Compound, Symmetry, System, experimental value, Functional, Remark, Result
SnPd5Se2, "I4/mmm, #139", under biaxial strain of -1.5% in the (001) plane, -, r²SCAN+D3(BJ), -, volume 17.6 Å³ per atom
Co2AlSi2, P-3m1, -0.75% biaxial strain in the (10-10) plane, -, r2SCAN, -, calculated band gap 0.00 eV
Al3Cu2Pd, "P4/mmm, #123", -, -, PBEsol, without LO-TO splitting, top optical phonon 335 cm⁻¹
ZnBeGe2As4, "I-4, #82", -, -, r²SCAN+D3(BJ), -, calculated smallest direct gap 1.154 eV
CdI2-type silicon(IV) sulfide, -, "ε_[11-20] = +1.5%, uniaxial", -, PBEsol+D3, -, "energy relative to the unstrained cell 2.162 meV/atom; uniaxial stress, positive in tension 2.843 GPa"
Cu3Li, "Pm-3m, #221", sheared by +2.4% between the [110] and [001] axes, -, HSE06, doubtful, mean Fermi velocity 9.312 10⁵ m/s
Zr2CO, "R-3m, #166", under 2 GPa, -, HSE06, -, calculated band gap 0.00 eV
Al6Cu2Rh3Pt, "I4mm, #107", -, -, r2SCAN, -, calculated band gap 0.00 eV
Cu2SiS3, "Imm2, #44", -, -, MS0, doubtful, hole mass (harmonic mean over directions) 1.258 m_e
Ge3Ga3Sb3Se2S, "P31m, #157", -, -, vdW-DF3-opt2, doubtful: the gap is so narrow that the bands may be inverted, mean electron mass 0.18 electron masses
LiZr2S4, "P2/m, #10", -, -, HSE06, -, volume 20.5 Å³ per atom
chalcopyrite magnesium silicon arsenide, -, under 0.5 GPa, -, r2SCAN, -, change in volume -0.754 %
tetragonal BaO2, I4/mmm, +1.5% uniaxial strain along [001], "unstrained BaO2 (I4/mmm): static permittivity 10.7 (298 K, at 2 MHz)", r²SCAN+D3(BJ)-ATM, -, static permittivity 13.8
La2N, "P4/mmm, #123", -, -, HSE06, -, density of states within about 0.2 eV of the Fermi level 0.647 states/eV per atom; mean Fermi velocity 5.128 10⁵ m/s
Pd3TaTi4, "P4/mmm, #123", -, -, r2SCAN, -, energy of formation -0.40 eV per atom
Al2Sr3As3P, "C2, #5", "ε_[100] = +1.2%, uniaxial", -, PET-OMat-S (machine-learned potential), -, volume 27.0 Å³ per atom
CuAgTi2, "P4mm, #99", -, -, PBEsol, -, density of states within about 0.2 eV of the Fermi level 0.582 states/eV per atom; mean Fermi velocity 3.765 10⁵ m/s; shear modulus (Hill average) 62.75 GPa; Young's modulus (Hill average) 163.7 GPa; elastic constant C11 188.4 GPa; elastic constant C12 112.4 GPa
Sn4CGe3, P-4m2, -, -, GFN1-xTB (tight binding), -, volume 23.7 Å³ per atom
ZnW3, "Pm-3n, #223", -, -, r2SCAN, -, electron-phonon coupling constant λ 0.459; electrons' mean free path at 300 K 4.623 nm
NbScSr2O6, "C2/m, #12", -, -, BEEF-vdW, doubtful, hole mass (harmonic mean over directions) 2.247 m_e
WNbCSn, "P-6m2, #187", -, -, PET-MAD-S 1.6 (machine-learned potential), -, shear modulus (Hill average) 76.64 GPa; Young's modulus (Hill average) 197.0 GPa; elastic constant C11 231.0 GPa; elastic constant C12 88.50 GPa; elastic constant C13 120.9 GPa; elastic constant C33 268.6 GPa
Sc2N, "P63mc, #186", -, -, r2SCAN, -, lowest optical phonon at the zone centre (negative if imaginary) 57.62 cm⁻¹
Sc6Co2Ni3Pt, I4mm, -, -, PET-OMat-S (machine-learned potential), -, bulk modulus 112 GPa
InSc2Zn, "Pmmm, #47", -, -, r2SCAN, -, resistivity at 300 K 25.5 μΩ cm
Ba3V2O8, R-3m, -, -, HSE06+BSE, -, binding energy of the lowest direct exciton 1.961 eV; energy of the lowest bright exciton 4.032 eV; refractive index at 589 nm with excitons 1.999
Ga2Sb, "P63/mmc, #194", "ε_[0001] = -1.2%, uniaxial", -, optB86b-vdW, -, volume 22.1 Å³ per atom
Ni3TeO6-type ScSbMn2O6, -, -, -, HSE06, not the ground state, energy of formation -2.24 eV per atom
PbSnNb10, "C2/m, #12", -, -, r²SCAN+rVV10+SOC, -, density of states within about 0.4 eV of the Fermi level 0.777 states/eV per atom; energy of mixing from Nb5Sn and Nb5Pb in the Cmmm structure 0.492 meV/atom
sphalerite zinc monoselenide, -, under biaxial strain of +1% in the (110) plane, unstrained ZnSe (F-43m): volume 22.55 Å³/atom (diffraction), Stillinger-Weber (force field), -, volume 23.0 Å³ per atom
Cd2HgZnSe4, P3m1, on the lattice of Cd2HgZnS4, -, rMS-RPBEl, -, calculated smallest direct gap 0.569 eV
Sn2Rh, "Fm-3m, #225", under biaxial strain of +2% in the (001) plane, -, HSE06, -, "density of states within about 0.2 eV of the Fermi level 0.316 states/eV per atom; mean Fermi velocity 9.671 10⁵ m/s; energy relative to the unstrained cell 8.577 meV/atom; mean in-plane stress, positive in tension 3.130 GPa"
Hf3P4, R-3m, -, -, PBEsol, -, lowest optical phonon at the zone centre (negative if imaginary) 29.96 cm⁻¹